1. Hf<sub>2</sub>Mo<sub>2</sub>CN in Cmmm: DFT (LDA) electronic density of states near the Fermi level (within about 0.4 eV) 0.599 states/eV per atom
2. Cd<sub>3</sub>ZnTe<sub>3</sub>Se in Amm2: PET-OMAD-S+D3(BJ) (machine-learned potential) formation energy per atom -0.3 eV/atom
3. ordered Hf<sub>0.5</sub>Ti<sub>0.5</sub>Si, (100)-oriented film, thickness: approx. 7 Å, indexing: ordered cell, substitution: Nb for outermost Ti: HSE03 calculated E<sub>g</sub> 0.0 eV
4. Pt3Au in Pm-3m: DFT-PBE (remark: doubtful) alloy formation energy referenced to the Fm-3m phases of gold and platinum 56.57 meV atom⁻¹
5. Pt<sub>2</sub>Pd<sub>2</sub>Se<sub>6</sub>TeS in P1: DFT (LDA) (remark: doubtful: it includes the strain energy of another functional's geometry) ΔH<sub>mix</sub> relative to PtPdSe<sub>3</sub>S (P21) and PtPdSe<sub>3</sub>Te (P21) 12.24 meV atom⁻¹
6. ZrNiSn in I-4m2, Al incorporated on the Sn sublattice (AlSn), biaxial ε<sub>∥</sub> = -1% on (001), doping level 1/8: DFT (LDA) calculated maximum bandgap in the neighbourhood of the Fermi energy 0.566 eV, calculated electronic gap between occupied and empty levels 0.000 eV [experiment: undoped ZrNiSn (half-Heusler, F-43m): band gap = 0.66 eV (single crystal, ARPES)]
7. Sc<sub>2</sub>AlGaO<sub>6</sub> in R3: DFT-PBEsol density 4.600 g cm⁻³, mean distance to the closest neighbouring atom 1.938 Å, lattice parameter a 5.123 Å, unit cell dimension c 13.47 Å, Sc–neighbour distance averaged over the 6 closest atoms 2.118 Å
8. ordered Sr<sub>0.8</sub>Ca<sub>0.2</sub>Cl<sub>2</sub> in Immm, neutral Ca-on-Sr antisite (CaSr) (site 2 of 2), vs. pure elements, 30 atoms/cell: PET-OMat-S+D3(BJ) (machine-learned potential) ΔE<sub>f</sub> 0.5 eV
9. Bi2Te2S in R-3m, sheet, 1 layer: DFT (r2SCAN) IP 5.6 eV
10. TaN, (11-20)-oriented film, approx. thickness 10 Å, Nb instead of the outermost Ta: DFT-PBEsol calculated E<sub>g</sub> 0.0 eV
11. CoNiTe<sub>4</sub>(10-10) in P-3m1, film thickness 6.6 Å: DFT-PBE mean distance to the closest neighbouring atom 2.508 Å, geometric slab thickness excluding atomic radii 5.872 Å, minimum nearest-neighbour distance 2.480 Å
12. Cu<sub>2</sub>O in P4<sub>2</sub>/nnm, Zn incorporated on the Cu sublattice (ZnCu), biaxial ε<sub>∥</sub> = -1.5% on (001), doping level 1/16: DFT-PBEsol lattice parameter a 4.170 Å, unit cell dimension c 4.384 Å, average nearest-neighbor distance at the 2-coordinate dopant site 1.936 Å, atomic volume change ΔΩ/Ω<sub>0</sub> 1.399 %
13. L12 ScAl<sub>3</sub>(111) in Pm-3m, film thickness 9.4 Å: WC (remark: doubtful: it includes the strain energy of another functional's geometry) surface formation energy 1.4 J m-2
14. α-cristobalite SiO2 in P41212: DFT-PBE lattice parameter a 5.092 Å, unit cell dimension c 7.111 Å, density 2.165 g cm⁻³, mean distance to the closest neighbouring atom 1.625 Å, minimum nearest-neighbour distance 1.625 Å [experiment: a = 4.969, c = 6.926 Å (powder, 303 K, diffraction), density = 2.3 g/cm³ (cristobalite, listed as specific gravity)]
15. rock salt NaI, Ag incorporated on the Na sublattice (AgNa), 1 in every 16 substituted: MACE-MPA-0 (machine-learned potential) substitution energy 2.3 eV
16. Ga2Al2SbPAs2 in Fmm2, neutral Ga vacancy, 32-atom cell: DFT-PBEsol (remark: doubtful) total magnetization of the cell 0.209 Bohr magnetons, largest local spin magnetic moment μ<sub>spin</sub> 0.025 Bohr magnetons
17. MoSi<sub>3</sub>C<sub>4</sub>(11-20) in P3m1, film thickness 6.2 Å: DFT-PBEsol IP 4.7 eV
18. Ta<sub>2</sub>GeTe(010) in Imm2, film thickness 5.4 Å: DFT-PBEsol surface formation energy 2.0 J m-2
19. Ti<sub>3</sub>NbLi<sub>4</sub> in Im-3m: SevenNet-0 (machine-learned potential) (remark: doubtful: the cell and its end members may not have kept one structure) ΔH<sub>mix</sub> relative to NbLi (Pm-3m) and TiLi (Pm-3m) 5.579 meV atom⁻¹
20. Na2SeO in P4/mmm: PBE+D3(BJ) (remark: doubtful: the average over energy may be far from the value at the Fermi level itself, and can even change the other way) electronic density of states near the Fermi level (within about 0.4 eV) 0.540 states/eV per atom
21. InAlB<sub>2</sub>Sb<sub>4</sub> in Cm: PET-OMat-S (machine-learned potential) (remark: without LO-TO splitting) highest phonon wavenumber at q = 0 (without LO–TO splitting) 512 cm⁻¹
22. ordered W<sub>0.5</sub>Mo<sub>0.5</sub>Se<sub>2</sub> in Pmmn, neutral W-on-Mo antisite (WMo), vs. pure elements, 24 atoms/cell: DFT-PBEsol (remark: doubtful: it includes the strain energy of another functional's geometry) ΔE<sub>f</sub> 0.4 eV
23. SiGe<sub>5</sub>(100) in I-4m2, 8.0 Å film with H-terminated surfaces: DFT (r2SCAN) EA 3.2 eV
24. NaInF<sub>4</sub>(11-20) in R-3m, film thickness 3.9 Å: DFT-PBE mean distance to the closest neighbouring atom 2.114 Å, geometric slab thickness excluding atomic radii 2.558 Å, minimum nearest-neighbour distance 2.038 Å